Computed values

compound, symmetry, case, theory, volume [Å³/atom], lab value
CsCl-type CoAl, -, "ε_[111] = -1%, uniaxial", RPBE, 11.9, -
ZrMoN₂, "P6̄m2, hexagonal", -, DFT-PBE, 11.2, -
cubic perovskite RbPbBr₃, -, pressure: 6 GPa, SCAN, 34.3, -
h-BN, -, -, DFT (LDA), 8.5, volume 9.04 Å³/atom (diffraction)
bronze-phase TiO₂, -, -, GFN1-xTB (tight binding), 10.6, TiO2 (P42/mnm): volume 10.41 Å³/atom (diffraction)
GaAl2BAs4, P3m1, -, SevenNet-0 (machine-learned potential), 21.0, -
SnSiGe2, P-4m2, -1% biaxial strain in the (001) plane, DFT-PBE, 25.4, -
MgZnGeSb₂, "P6̄m2, hexagonal", pressure: 1.5 GPa, DFT-PBEsol, 25.0, -
RuNiSi3, I4mm, -, PET-OMat-S (machine-learned potential), 12.7, -
rock-salt HfN, Fm-3m, -1% uniaxial strain along [001], SevenNet-0 (machine-learned potential), 11.6, unstrained HfN (Fm-3m): volume 11.53 Å³/atom (diffraction)
Cs2CuInI6, Fm-3m, at 4 GPa, DFT-PBE, 35.5, -
MgSnSTe, "P4/mmm, tetragonal", pressure: 4 GPa, PET-OMat-S (machine-learned potential), 24.5, -
moncheite (PtTe₂), -, -, vdW-DF-C09, 25.0, volume 24.43 Å³/atom (diffraction)
NiCoPt₂, "Cmmm, orthorhombic", (010) in-plane biaxial strain of +1%, DFT-PBEsol, 13.0, -
CaGa₅, "F4̄3m, cubic", pressure: 2 GPa, DFT-PBE, 19.9, -
TiSiC₂, "Cm, monoclinic", (001) in-plane biaxial strain of +1.6%, PET-OMat-S (machine-learned potential), 12.1, -